glaserite-type K3NaMo2O8 (P-3m1, No. 164)
functional: r2SCAN
enthalpy of formation: -2.3 eV/atom

rhombohedral Cs2Pb2S3 (R32, No. 155)
functional: HSE06
calculated minimum direct band gap: 1.66 eV

monoclinic PdRhSe2I2 (C2/m, No. 12)
functional: rev-vdW-DF2
enthalpy of formation: -0.3 eV/atom

tetragonal Lu2Pt2Pb (P42/mnm, No. 136)
functional: r2SCAN
enthalpy of formation: -1.1 eV/atom

tetragonal Ba2ZrS4 (I4/mmm, No. 139)
functional: r2SCAN
enthalpy of formation: -2.2 eV/atom

cubic lead monoselenide (Pm-3m, No. 221)
functional: PBE
enthalpy of formation: -0.3 eV/atom
experiment: PbSe (Fm-3m): formation enthalpy = -24.6 kcal/mol, or -0.533 eV/atom (298 K)

ZrSiTe (P-3m1)
functional: r²SCAN+rVV10
ρ_calc: 5.88 g/cm^3
cohesive energy E_c: 5.21 eV/atom
electronic DOS g(E_F): 0.239 per eV per atom
experiment: ZrSiTe (tetragonal, P4/nmm): density = 6.309 g/cm³ (X-ray density from lattice parameters)

orthorhombic magnesium scandium selenide (Imma, No. 74)
functional: r2SCAN
bulk modulus K: 56 GPa

monoclinic FeB2O3F2 (Cm, No. 8)
functional: r²SCAN+U
remark: the magnetic order is undecided
maximum local magnetic moment: 3.44 μB
μ_0M: 0.00 T
energy by which FM order is favored over the best competing order: 0.0 meV per magnetic atom

fluorite-type iron disilicide
functional: PBE
mean atomic volume: 13 A^3/atom
experiment: FeSi2 (P4/mmm): volume = 12.88 Å³/atom (diffraction)

orthorhombic BNI (Aem2, No. 39)
functional: r²SCAN+rVV10
mean atomic volume: 20 A^3/atom

orthorhombic barium hexafluorohafnate (Cmme, No. 67)
functional: HSE06
mean atomic volume: 15 A^3/atom